Computed values

PBEsol run on orthorhombic TaMo3Ni2 (space group Fmm2, No. 42) (remark: without LO-TO splitting) finished: ω_max(Γ) = 348 cm^-1
optB88-vdW run on cubic Mn2CoSn (space group F-43m, No. 216), (111) plane strained biaxially by -2% (remark: doubtful: the run may have ended in a false, metastable or unconverged electronic or spin state) finished: net spin moment = 1.82 Bohr magnetons per atom [measured: unstrained Mn2CoSn (F-43m): saturation moment per atom 0.745 μB (polycrystal, 5 K, SQUID)]
r²SCAN run on trigonal CdHgMg4S6 (space group P3m1, No. 156) finished: formation energy per atom = -1.28 eV/atom
r²SCAN run on In2Al2P3As (space group P3m1), on the lattice of Ga2Al2P3As finished: static k value = 10.2
PBEsol run on Na2AsPS4 (space group P1), +1% uniaxial strain along [001] finished: E_strain = 0.103 meV/atom, σ (uniaxial, tension positive) = 0.149 GPa
HSE06 run on triclinic AgSnF6 (space group P-1, No. 2) finished: softest optical mode frequency at q = 0 (negative if unstable) = 44.21 cm^-1
DD-RSH-CAM run on hexagonal LiSrP (space group P63/mmc, No. 194), same cell size and shape as LiSrAs finished: calculated smallest valence-to-conduction band gap at the same k-point = 2.179 eV, median photon energy hν for optical transitions = 4.500 eV
r²SCAN run on orthorhombic V3Cr4W5 (space group Imm2, No. 44) finished: density ρ = 12.85 g/cm³, average nearest-neighbor distance ⟨d_NN⟩ = 2.585 Å, lattice parameter a = 4.276 Å, lattice parameter b = 12.80 Å, unit cell dimension c = 6.044 Å, average bond length from W to its 8 closest atoms = 2.623 Å
PBEsol run on tetragonal ordered In0.2Ga0.8P0.4As0.6 (space group I-4m2, No. 119) finished: average volume per atom = 22.7 Å3/atom
HSE06+D3 run on trigonal H2As2ZrO6 (space group P-3m1, No. 164) (remark: without LO-TO splitting) finished: ω_max(Γ) = 2345 cm^-1
SCAN+rVV10 run on monoclinic ordered In0.5Ga0.5As0.5P0.5 (space group Cc, No. 9) finished: formation energy referenced to the I-42d phases of InGaP2 and InGaAs2 = 3.510 meV/atom
LDA run on rhombohedral SrHgAsI (space group R-3m, No. 166) (remark: doubtful: it includes the strain energy of another functional's geometry) finished: formation energy per atom = -1.04 eV/atom